First-principles data

Formula; Symmetry; System; Method; Remark; Result; experimental value
chalcopyrite ZnSnAs2; -; -; PBE0; -; calculated min. direct gap 1.288 eV; band gap = 0.7 eV (polycrystal, thermal gap from Arrhenius slope of high-temperature conductivity)
InAl2N3; Cc; -; MS1; -; calculated min. direct gap 2.359 eV; -
RbLiZrF6; No. 149; -; HSE06; -; calculated min. direct gap 9.395 eV; -
CsMgAgS2; No. 67; +1.5% biaxial strain in the (010) plane; LDA; doubtful: the result may owe much to the strain of another method's geometry; calculated min. direct gap 2.212 eV; -
AlBAs2; No. 115; -0.5% biaxial strain in the (001) plane; HSE06; -; calculated min. direct gap 1.474 eV; -
NaSrIrH6; F-43m; -; HSE06; -; calculated min. direct gap 4.760 eV; -
CaZn7O8; No. 156; +1.5% biaxial strain in the (10-10) plane; HSE06; -; calculated min. direct gap 2.729 eV; -
1T-HfSe2; P-3m1; -0.8% uniaxial strain along [1-100]; HSE06+D3; -; "calculated min. direct gap 2.151 eV; E_strained − E_unstrained 0.655 meV atom⁻¹; tension-positive uniaxial stress -0.942 GPa"; unstrained HfSe2 (1T, P-3m1): smallest direct gap = 2.02 eV (reflectivity)
cubic double perovskite Ba2ScTaO6; -; -; WC; -; calculated min. direct gap 2.997 eV; band gap = 4.66 eV (powder, diffuse reflectance)
KAlSe2O8; C2/m; -; DD-r²SCANH; -; calculated min. direct gap 8.280 eV; -
InAl3PSb3; R3m; -; HSE12s; -; "calculated min. direct gap 0.982 eV; directionally averaged hole effective mass (harmonic mean) 0.204 m_0"; -
Sr2HfS4; No. 55; -; HSE06; -; calculated min. direct gap 2.424 eV; -
Ca2WSe5; C2; -; PBEsol; -; calculated min. direct gap 0.565 eV; -
Ge2N2O; Cmc21; +3% uniaxial strain along [010]; HSE06; -; calculated min. direct gap 4.436 eV; -
zinc blende BeSe; -; +2.25% shear strain between [001] and [110]; WC; -; calculated min. direct gap 4.072 eV; unstrained BeSe (zincblende, F-43m): smallest direct gap = 5.5 eV (direct gap at zone centre)
FrK3Br4; No. 65; on the lattice of FrK3Cl4; r²SCAN+SOC; -; calculated min. direct gap 4.780 eV; -
Sr2ZnO2Br2; C2/m; -1% biaxial strain in the (100) plane; AM05; -; calculated min. direct gap 3.775 eV; -
SiP; No. 12; -; LC-ωPBE; -; calculated min. direct gap 6.056 eV; SiP (Cmc21): band gap = 1.71 eV
Ga3B4P7; No. 119; at 1.5 GPa; HLE16; -; calculated min. direct gap 1.187 eV; -
SnTe; No. 62; at 2 GPa; HSE06; doubtful; calculated min. direct gap 0.763 eV; SnTe (Fm-3m) at ambient pressure: band gap = 0.18 eV
AgInCl3Br; No. 1; -; evGW0@r²SCAN; -; calculated min. direct gap 5.148 eV; -
SrCaBi4O8; Cm; -1.2% biaxial strain in the (100) plane; HISS; -; calculated min. direct gap 4.428 eV; -
Al3BP4; No. 160; -; PBE0; -; calculated min. direct gap 2.779 eV; -
27R-SiC; -; -1.5% uniaxial strain along [1-100]; r²SCAN0; -; calculated min. direct gap 5.247 eV; unstrained SiC (cubic, F-43m): smallest direct gap = 6.0 eV (300 K)